crystal & symmetry & system & functional & remark & result & experimental value \\
\hline
alpha-Ti & P63/mmc & - & r²SCAN & - & DOS within ~0.2 eV of E_F 0.932 states/eV per atom; mean Fermi velocity ⟨v_F⟩ 3.113 10⁵ m/s & - \\
AuPd5As & P4/mmm & - & PBEsol & - & electron-phonon resistivity at 300 K 7.9 μΩ cm & - \\
GeMoSi & P4/mmm & - & r²SCAN & - & crystallographic density D_x 7.673 g/cm^3; average nearest-neighbor distance 2.621 Å; length of lattice vector a 3.261 Å; cell length c 8.007 Å; mean distance d_avg of the 10 nearest atoms from the Mo site 2.659 Å & - \\
Ca₂NPSr & P4/mmm & - & HSE06 & - & calculated bandgap energy 1.18 eV & - \\
distrontium cuprate & Immm & uniaxial strain ε = +2% along [001] & HSE06 & - & calculated bandgap energy 0.00 eV & unstrained Sr2CuO3 (single-chain cuprate, Immm): band gap = 1.5 eV \\
monoclinic WO3 & P21/c & -1% uniaxial strain along [100] & r²SCAN & - & maximum first-shell W–neighbour separation r_max 2.150 Å; mean ε_trans 1.742 % & - \\
Pd₄S₅Se₃ & P3m1 & - & HSE06+D3(BJ) & - & E_form -0.33 eV atom⁻¹ & - \\
BiGa₂Rh₄SbV₄ & I-4 & - & HSE06 & without LO-TO splitting & highest phonon wavenumber at q = 0 (without LO–TO splitting) 280 cm-1 & - \\
IrSbTe & P2₁3 & - & HSE06 & - & E_form -0.61 eV atom⁻¹ & - \\
Cd₄S₅Sn & I4/mmm & - & PBEsol & - & elastic constant C33 141.2 GPa; elastic constant C44 29.59 GPa; polycrystalline Poisson's ratio ν (Hill average) 0.311; longitudinal sound velocity v_l (polycrystalline) 4.518 km/s; v_t (polycrystal) 2.366 km/s; Debye temperature (elastic) 288.4 K & - \\
MgN₂Sc₂Y₄Zn & I4/mmm & - & PBEsol & - & DOS within ~0.4 eV of E_F 0.703 states/eV per atom; Voigt–Reuss–Hill shear modulus 60.38 GPa; isotropic Young's modulus in the Voigt–Reuss–Hill (VRH) scheme 147.3 GPa; highest Γ-point phonon frequency of the simulation cell 495.8 cm-1; polycrystalline Poisson's ratio ν (Hill average) 0.220; longitudinal sound velocity v_l (polycrystalline) 6.024 km/s & - \\
Al₆Cu₂Pt₃Rh & I4mm & (001)-plane biaxial strain: +2% & N12 & - & average volume per atom 14.0 Å³/atom & - \\
Ruddlesden-Popper Ba2SnO4 & I4/mmm & +2% uniaxial strain along [110] & AM05 & - & orientationally averaged electronic relative permittivity ε_r,∞ 4.271; long-wavelength index of refraction (isotropic average) 2.067 & - \\
Ga2TeSSe & Cc & - & WC & doubtful: the cell and its end members may not have kept one structure & alloy formation enthalpy from the I41md parent compounds Ga₂S₂Se and Ga₂Te₂Se -6.685 meV per atom & - \\
MoN₃V₂ & R32 & - & r²SCAN & - & average volume per atom 9.1 Å³/atom & - \\
BaO₃Sn₂ & C2/c & [001], [010] shear strain component = +1.5% & r²SCAN & without LO-TO splitting & highest phonon wavenumber at q = 0 (without LO–TO splitting) 636 cm-1 & - \\
LiIn2SbTe2 & I-4m2 & - & PBEsol & - & average volume per atom 33.0 Å³/atom & - \\
AlInPdRu & F-43m & - & HSE06 & - & E_form -0.60 eV atom⁻¹ & - \\
BaLa2Ga3 & P4/mmm & - & r²SCAN & - & crystallographic density D_x 5.952 g/cm^3; average nearest-neighbor distance 3.284 Å; length of lattice vector a 3.872 Å; cell length c 11.62 Å; mean distance d_avg of the 8 nearest atoms from the Ba site 3.557 Å & - \\
CdI₄Ta & C2/m & - & r2SCAN+D3(BJ) & doubtful: the cells may be in different spin or electronic states, so their differences needn't come from the stated change & wavenumber of the lowest-lying optical phonon at the Brillouin zone centre (negative if imaginary) 44.68 cm-1 & - \\
Al₄GeIr₅ & P4/mmm & uniaxial strain ε = -1% along [110] & PBEsol & doubtful: the k-mesh, or the interpolation on it, may be too coarse; without LO-TO splitting & highest phonon wavenumber at q = 0 (without LO–TO splitting) 427 cm-1 & - \\
rock-salt zirconium nitride & - & [001], [110] shear strain component = +4.5% & r²SCAN & without LO-TO splitting & highest phonon wavenumber at q = 0 (without LO–TO splitting) 491 cm-1 & - \\
ditungsten nitride & P6₃/mmc & (0001)-plane biaxial strain: -0.8% & PET-OMAD-S (machine-learned potential) & - & strain energy E_s 2.646 meV per atom; avg. in-plane stress (+ = tension) -4.547 GPa & - \\
ZrTaSnSe6 & P3m1 & - & SOGGA & doubtful: it includes the strain energy of another functional's geometry & E_form -0.78 eV atom⁻¹ & - \\
Mg₅S₄Te & I-4m2 & (001)-plane biaxial strain: +2.25% & HISS & - & calculated bandgap energy 3.12 eV & - \\
Ni₅PtRh₂ & I4/mmm & - & MACE-MPA-0 (machine-learned potential) & - & Debye temperature (elastic) 415.3 K & - \\
AlC₂Ta & P4/mmm & - & SevenNet-0 (machine-learned potential) & - & wavenumber of the lowest-lying optical phonon at the Brillouin zone centre (negative if imaginary) 171.1 cm-1 & - \\
N₅Nb₂VZr₂ & P3m1 & lattice fixed to that of Ta₂Nb₂VN₅ & PBEsol & - & calculated bandgap energy 0.00 eV & - \\
IrLiO₆Rb₂ & Fm-3m & - & SevenNet-0 (machine-learned potential) & - & wavenumber of the lowest-lying optical phonon at the Brillouin zone centre (negative if imaginary) -177.7 cm-1 & - \\
B8 barium oxide & - & - & PBEsol & - & average volume per atom 19.9 Å³/atom & - \\
F₆PdRa & R-3m & - & PBEsol & - & Debye temperature (elastic) 248.7 K & - \\
CuGdOSe & P4/nmm & under uniaxial strain of +2.25% in the [100] direction, other dimensions fixed & r²SCAN & - & wavenumber of the lowest-lying optical phonon at the Brillouin zone centre (negative if imaginary) 47.16 cm-1 & - \\